face-centered cubic Pd, +3.38% [110]/[001] shear strain / PBEsol / electron-phonon coupling constant λ: 0.355 / electronic mean free path at T = 300 K: 7.666 nm
rock-salt ZrN in Fm-3m, no. 225, at p = 7.5 GPa / r²SCAN / electron-phonon coupling constant λ: 0.797 / electronic mean free path at T = 300 K: 5.306 nm; vs observed: ZrN (Fm-3m) at ambient pressure: electron–phonon coupling constant = 0.627 (by McMillan's formula from the critical temperature)
ScAl3 in Pm-3m, no. 221, lattice fixed to that of RhAl3 / PBEsol / electron-phonon coupling constant λ: 0.136 / electronic mean free path at T = 300 K: 36.82 nm
B19 WIr in Pmma, no. 51, under biaxial strain of +1.5% in the (001) plane / PBEsol / electron-phonon coupling constant λ: 0.460 / electronic mean free path at T = 300 K: 7.989 nm